Simulation summary

[GFN1-xTB (tight binding)] WSSe (P3m1): atomic volume = 17.9 A^3/atom
[r2SCAN] LiGaMo2O8 (P-1), -3.6% biaxial strain in the (010) plane, other dimensions held: calculated Eg^dir = 3.599 eV
[PBE] Co (Fm-3m): atomic volume = 10.9 A^3/atom; vs lab value: volume = 11.17 Å³/atom (diffraction)
[PBEsol] NbSiC₂ (P3m1), +2% strain along [112̄0], no Poisson relaxation: average distance from each atom to its closest neighbor = 1.971 Å, shortest bond length from C to its first coordination sphere = 1.904 Å, longest C bond length in the first coordination shell = 2.172 Å
[SevenNet-l3i5 (machine-learned potential)] TlScSSe (R3m): atomic volume = 25.1 A^3/atom
[PBE] RuMoSi (P6̄2m): formation energy = -0.34 eV/atom
[PBEsol] AlYO₃ (R32), -3% axial strain in the [0001] direction: static dielectric constant κ = 18.7; vs lab value: unstrained AlYO3 (Pnma): static permittivity = 15.7 (at 10 GHz)
[PBE] NbTaAg₂O₆ (R3) (remark: doubtful): effective mass of electrons = 1.04 m0
[PBEsol] wurtzite BeTe (P6₃mc), (0001) biaxial strain, ε∥ = -2.25%, ε⊥ = 0: E(ε) − E(0) = 11.35 meV/atom, mean biaxial stress (tension positive) = -3.861 GPa
[PBE0@PBE] InAlN2 (P3m1): calculated electronic band gap = 1.86 eV; vs lab value: Al0.5In0.5N (alloy, wurtzite, P63mc): optical gap = 2.56 eV (film, sputtered on sapphire, degenerate n-type 10^20-10^21 cm-3, Burstein-Moss shifted)
[PBE] Fe₄SbAs (P4mm), (110)-plane biaxial strain: -3.6%: calculated electronic band gap = 0.00 eV
[PBE] MgZn3O4 (Cm), -4.5% biaxial strain in the (100) plane (remark: doubtful): E(ε) − E(0) = 34.19 meV/atom
[optB88-vdW] CuBr-IV (P4/nmm) (remark: without LO-TO splitting): highest phonon wavenumber at q = 0 (without LO–TO splitting) = 170 1/cm; vs lab value: CuBr (F-43m): highest zone-centre phonon = 135 cm⁻¹ (77 K, inelastic neutron scattering)
[PBEsol] GaAlP₂ (P3m1): atomic volume = 20.3 A^3/atom
[PBE] PtSrSb (P6̄m2): atomic volume = 27.7 A^3/atom
[PBEsol] SnTiBa₂O₆ (Pmm2), (010)-plane biaxial strain: -0.5% (remark: doubtful): harmonic mean of the directional hole effective masses = 1.060 m0
[TPSS] Al₄CuPt (P4/mmm) (remark: doubtful: it includes the strain energy of another functional's geometry): formation energy = -0.28 eV/atom
[PBEsol] PbZr2CGe2 (I-4m2): atomic volume = 21.9 A^3/atom
[r2SCAN] InBAs₂ (P4̄m2), (001)-plane biaxial strain: +4.5%: near-Fermi-level density of states (DOS, window half-width ≈ 0.2 eV) = 0.019 states/eV per atom, E(ε) − E(0) = 32.44 meV/atom, mean biaxial stress (tension positive) = 5.315 GPa
[HSE06@PBE] Ga₂SiO₅ (Pnnm), (010)-plane biaxial strain: +1%: calculated electronic band gap = 4.85 eV
[PBEsol] Al₂Sc₅P₇ (C2/m), (010)-plane biaxial strain: +1%: near-Fermi-level density of states (DOS, window half-width ≈ 0.4 eV) = 0.172 states/eV per atom, E(ε) − E(0) = 2.527 meV/atom, mean biaxial stress (tension positive) = 2.340 GPa
[PBE] BiNaSe₂ (R3̄m): calculated Eg^dir = 1.273 eV
[r2SCAN] fluorite-type NiSi₂, -1.5% axial strain in the [001] direction: atomic volume = 12.9 A^3/atom; vs lab value: unstrained NiSi2 (Fm-3m): volume = 13.17 Å³/atom (diffraction)
[PBE] TaAlO₄ (C2/m), (001)-plane biaxial strain: -1.5%: harmonic mean of the directional hole effective masses = 2.610 m0, E(ε) − E(0) = 6.975 meV/atom, mean biaxial stress (tension positive) = -5.970 GPa